Calculated properties

We ran HSE12+SOC on Ti3ZrC4 in P-6m2 and found that its computed band gap is 0.00 eV.
We ran DFT-HSE06 on InGaAl2N4 in #82 ((001)-plane biaxial strain: -1.5%) and found that its computed band gap is 3.38 eV.
When MgV2S6 in C2/m is calculated with DFT-HSE06, the computed band gap is 1.50 eV.
When Pt2ZnGa2 in #164 is calculated with HISS, the computed band gap is 0.00 eV.
We ran DFT-PBEsol on alpha-quartz silica in #154 (under an applied pressure of 1.5 GPa) and found that its computed band gap is 5.80 eV. In the lab, SiO2 (quartz, P3121) at ambient pressure shows a band gap of 9.0 eV (approximate).
When CuAl2-type AgIn2 is calculated with DFT-PBEsol, the computed band gap is 0.00 eV. In the lab, it shows a band gap of 0 eV (C16, a metal, no gap).
We ran HISS on In3Ga4P7 in #160 (lattice parameters set to In3Ga4As7 values) and found that its computed band gap is 1.32 eV.
When AgIn in #2 is calculated with PBEsol+D3(BJ) (remark: doubtful: it relaxed to a cell whose proportions differ from the given one's by over 8%), the computed band gap is 0.00 eV.
We ran PBEsol+DMFT on O1-nickel dioxide in #164 (-1.6% [1-100] uniaxial strain) and found that its computed band gap is 1.19 eV.
When ordered Ge0.75Si0.25O2 in #65 is calculated with DD-RSH-CAM, the computed band gap is 6.28 eV.
When CaMgZn in I4mm (on the lattice of CaMgCu) is calculated with DFT-HSE06, the computed band gap is 0.00 eV.
When CoNi3Te8 in #148 is calculated with DFT-r2SCAN, the computed band gap is 0.00 eV.
We ran HISS+SOC on 1T-silicon ditelluride (+2% [11-20] uniaxial strain) and found that its computed band gap is 0.00 eV.
When LiSrSb in #194 is calculated with DFT-HSE06, the computed band gap is 1.36 eV.
We ran DFT-PBEsol on brownmillerite Sr2In2O5 in #46 (-0.8% [100] uniaxial strain) and found that its computed band gap is 1.02 eV.
When ordered Mg0.6Zn0.4Se in #119 (uniaxial strain ∥ [110]: +3%, transverse dimensions constant) is calculated with LDA+U, the computed band gap is 1.98 eV.
We ran DFT-HSE06 on silver diphosphide in #14 ((100)-plane biaxial strain: +1%) and found that its computed band gap is 1.31 eV.
When Au3Ag2In in P-6m2 (+2.25% shear strain between [11-20] and [0001]) is calculated with HSE12s, the computed band gap is 0.00 eV.
When TaWSi2C4 in #156 is calculated with HISS, the computed band gap is 0.00 eV.
When tungsten trisulfide in #74 is calculated with SCAN+rVV10, the computed band gap is 0.00 eV.
We ran DFT-HSE06 on HgCdC4N4S4 in #82 (+1.5% [100] uniaxial strain) and found that its computed band gap is 3.58 eV. Experiment gives unstrained HgCdC4N4S4 (I-4) a band gap of 3.27 eV.
We ran DFT-r2SCAN on NaPtPS4 in #140 and found that its computed band gap is 1.73 eV.
We ran DFT-PBEsol on Sc4Pd3AuAg4 in #44 and found that its computed band gap is 0.00 eV.
We ran DFT-HSE06 on TiIrMgAl in #216 and found that its computed band gap is 1.62 eV.